First-principles data

Calculations on GeBiSb$_3$Te$_7$ (space group P3m1) with GW (G₀W₀@PBEsol) (remark: doubtful: the step to a band edge, which was taken from another method's bands, may not hold here) yield a calculated band-gap energy of 0.31 eV.
With DFT-LDA, we obtain for MgO2 (space group Pa-3) (-0.5% biaxial strain in the (110) plane) a calculated band-gap energy of 3.98 eV. Measurements on MgO2 (Pa-3) find an optical gap of 4.41 eV (nanostructure, UV-Vis absorption).
With HSE06 hybrid DFT, we obtain for tetragonal ZrOS (space group P4/nmm) a calculated band-gap energy of 1.68 eV.
Calculations on bronze-phase TiO$_2$ (-0.8% equibiaxial strain in (001)) with DFT (PBE) yield a calculated band-gap energy of 2.79 eV. Experiment gives TiO2 (TiO2 (B), C2/m) a band gap of 3.0 eV (n-type).
With r2SCAN meta-GGA, we obtain for inverse perovskite La$_3$InN (external pressure of 1 GPa) a calculated band-gap energy of 0.00 eV.
Calculations on WSnO4 (space group Pnna) (+1% biaxial strain in the (100) plane) with DFT (PBEsol) yield a calculated band-gap energy of 0.90 eV. As measured, unstrained WSnO4 (α, orthorhombic, Pnna) has a band gap of 1.7 eV.
With DFT (PBE), we obtain for KBiHf2O6 (space group I-42m) a calculated band-gap energy of 2.32 eV.
Calculations on KLiSe (space group P4/nmm) (+1.6% strain along the [100] axis, no transverse cell relaxation) with DFT (PBEsol) yield a calculated band-gap energy of 2.51 eV.
Calculations on LaSbSc2O6 (space group R32) (at 16 GPa) with GW (G₀W₀@PBE) yield a calculated band-gap energy of 1.62 eV.
With DFT (PBE), we obtain for CrSe$_2$ (space group P-3m1) a calculated band-gap energy of 0.00 eV. As measured, CrSe2 (1H (trigonal prismatic) monolayer, P63/mmc) has a band gap of 0.75 eV (monolayer, film, nanostructure, scanning tunneling spectroscopy).
With PBE+D3(BJ), we obtain for MoTaSTe$_3$ (space group P3m1) a calculated band-gap energy of 0.00 eV.
Calculations on RuPdSi$_4$ (space group R-3m) (+0.5% equibiaxial strain in (0001)) with DFT (PBE) yield a calculated band-gap energy of 0.00 eV.
Calculations on theta-Al$_2$O$_3$ (sheared by +1.5% between the [010] and [100] axes) with AM05 yield a calculated band-gap energy of 4.44 eV. When unstrained Al2O3 (θ, C2/m) is measured, the band gap is 7.4 eV.
With WC, we obtain for CoAl$_3$ (space group Pm-3m) (+2.4% strain along the [111] axis, no transverse cell relaxation) a calculated band-gap energy of 0.00 eV.
Calculations on TiMo$_2$Si$_2$C$_5$ (space group R3m) with r2SCAN meta-GGA yield a calculated band-gap energy of 0.00 eV.
With HSE06@PBE, we obtain for Pb$_2$HfSnO$_6$ (space group Pmm2) a calculated band-gap energy of 3.53 eV.
With DFT (PBE), we obtain for Sc2Al3BN6 (space group P3m1) a calculated band-gap energy of 2.23 eV.
Calculations on Si-III (external pressure of 3 GPa) with DFT (PBE) yield a calculated band-gap energy of 0.00 eV. Measurements on Si (BC8, Ia-3) at ambient pressure find a band gap of 0.03 eV (direct).
With HSE06@PBE, we obtain for NaInSe$_2$ (space group R-3m) a calculated band-gap energy of 1.80 eV.
Calculations on orthorhombic LaTiO$_3$ with DFT-LDA yield a calculated band-gap energy of 0.00 eV. Measurements on it find a band gap of 0.2 eV (orthorhombic perovskite, Pbnm).
With HSE06 hybrid DFT, we obtain for cubic Cs$_2$ZrI$_6$ a calculated band-gap energy of 2.64 eV.
Calculations on TiOF$_2$ (space group P4/mmm) (external pressure of 3 GPa) with DFT-LDA yield a calculated band-gap energy of 2.06 eV. In experiments on TiOF2 (cubic, Pm-3m) at ambient pressure, the band gap is 2.97 eV (powder, UV-Vis diffuse reflectance).
With DFT (PBE), we obtain for C49 ZrSi$_2$ a calculated band-gap energy of 0.00 eV. In the lab, it shows a band gap of 0 eV (metallic, no gap).
With revTPSS, we obtain for CsKH$_2$ (space group R-3m) a calculated band-gap energy of 2.93 eV.